Simulation summary

[DFT (PBEsol)] AgF in P6_3/mmc: volume per atom = 13.6 Å^3/atom; vs measured: AgF (Fm-3m): volume = 14.89 Å³/atom (diffraction)
[r2SCAN+rVV10] Ag2Ga4Sc3 in C2/m: volume per atom = 18.0 Å^3/atom